Simulation summary

We ran DFT-PBEsol on Ge1 O6 Sb2 (No. 162) and found that its total (electronic + ionic) dielectric constant is 54.4. We ran DFT (r2SCAN) on Ag1 Au1 O1 (No. 123) (under 2.5 GPa pressure) and found that its atomic volume is 15.7 Å3/atom. We ran SevenNet-0 (machine-learned potential) on CoPt3Ni4Si8 (Cm) (-1.5% uniaxial strain along [001], other dimensions held) and found that its ΔE vs. the undeformed cell is 1.998 meV atom⁻¹ and its axial stress under uniaxial loading (tensile positive) is -3.223 GPa. We ran PET-MAD-S 1.6 (machine-learned potential) on Cd5 S2 Se1 Te2 (No. 160) ([0001] axis strained uniaxially by -2.25%) (remark: without LO-TO splitting) and found that its ω_max(Γ) is 282 cm^-1. We ran PET-MAD-S 1.6 (machine-learned potential) on YGa2AlN4 (P-42m) and found that its formation energy is -1.01 eV/atom. When BaVS3 (P63/mmc) (on the lattice of BaZrS3) is calculated with DFT (r2SCAN), the mean density of states in a window of roughly ±0.2 eV centred on E_F is 0.411 states/eV per atom, the spin polarization P close to the Fermi level is 93.60 % and the max. atomic spin moment m_s is 1.218 μ_B. When Ga1 N8 Sc1 Y6 (No. 10) is calculated with DFT-PBE, the hole effective mass (harmonic mean over directions) is 0.380 mₑ. When Bi4 O3 S3 (No. 5) is calculated with MACE-MPA-0+D3(BJ) (machine-learned potential), the minimum optical phonon frequency ω_min at the Γ point (imaginary modes negative) is 22.91 cm^-1. When Br1 Cl1 F2 Pb2 (No. 99) ([100] axis strained uniaxially by +1.5%) is calculated with DFT (r2SCAN) (remark: doubtful), the hole effective mass (harmonic mean over directions) is 1.315 mₑ. When As1 Mn1 Pt1 (No. 189) (magnetic moments reversed on every other (0001) plane) is calculated with DFT-PBE, the mean density of states in a window of roughly ±0.4 eV centred on E_F is 0.533 states/eV per atom, the max. atomic spin moment m_s is 3.677 μ_B and the energy relative to the FM-initialized state is 5.72 meV per Mn atom. Experimentally, GaAl3O6 (alloy, R-3c) has a band gap of 7.88 eV (film, XPS energy-loss onset). When GaAl3O6 (R-3) (+2% uniaxial strain along [11-20]) is calculated with DFT-PBEsol, the calculated E_g is 4.34 eV. When Mo4SeTe7 (P3m1) (+1.5% biaxial strain in the (0001) plane, other dimensions held) is calculated with DFT-PBE (remark: doubtful: the gap is so narrow that the bands may be inverted), the hole effective mass (harmonic mean over directions) is 1.296 mₑ. When Ga1 In2 (No. 189) is calculated with DFT-PBE (remark: doubtful), the mean density of states in a window of roughly ±0.2 eV centred on E_F is 0.409 states/eV per atom. We ran DFT-PBE on Al1 Bi2 Fe1 O6 (No. 146) (constrained to the Bi2RuFeO6 lattice) and found that its net magnetization is 0.50 μ_B/atom. We ran DFT (r2SCAN) on Ge1 O8 Si2 Sn1 (No. 1) and found that its largest O–ligand distance in the first coordination shell is 1.955 Å. Experimentally, unstrained MgO (Fm-3m) has a band gap of 7.7 eV (approximate). When zinc-blende MgO (constrained to the ZnO lattice) is calculated with PBE0, the calculated direct band gap is 5.958 eV. When Co1 Fe2 Ni2 Pt5 (No. 99) (ε_biax = +0.5% in the (100) plane) is calculated with DFT-PBE, the cell parameter along the c axis is 18.64 Å, the density is 15.27 g cm⁻³, the average distance from each atom to its closest neighbor is 2.669 Å, the min. Pt–1NN distance is 2.642 Å, the largest Pt–ligand distance in the first coordination shell is 2.727 Å and the out-of-plane strain ε_⊥ for the (100) orientation is -0.325 %. When B1 Li1 S2 (No. 156) ([0001] axis strained uniaxially by +2%) is calculated with HSE06@PBE, the calculated E_g is 1.68 eV. Experiment gives AgInSe2 (I-42d) a = 6.09, c = 11.69 Å (experiment) and a density of 5.81 g/cm³ (chalcopyrite, X-ray). We ran DFT-PBE on chalcopyrite AgInSe2 and found that its a is 6.196 Å, its cell parameter along the c axis is 12.07 Å, its density is 5.454 g cm⁻³ and its average distance from each atom to its closest neighbor is 2.654 Å. When Si1 Zr1 (No. 216) is calculated with vdW-DF-cx, the total energy with respect to the Pnma structure is 1488 meV atom⁻¹. We ran DFT (r2SCAN) on Ge1 N8 Sn5 (No. 216) ([001] axis strained uniaxially by -3%) and found that its electron effective mass is 0.13 mₑ. We ran DFT-PBEsol on CrMnB8 (P2/m) and found that its atomic volume is 7.2 Å3/atom. We ran DFT-PBEsol on Pd2 Zn1 (No. 63) (under 8 GPa pressure) and found that its atomic volume is 13.5 Å3/atom. When S2 Ta1 (No. 186) (constrained to the TaSe2 lattice) is calculated with DFT-PBE (remark: doubtful), the mean density of states in a window of roughly ±0.4 eV centred on E_F is 0.645 states/eV per atom.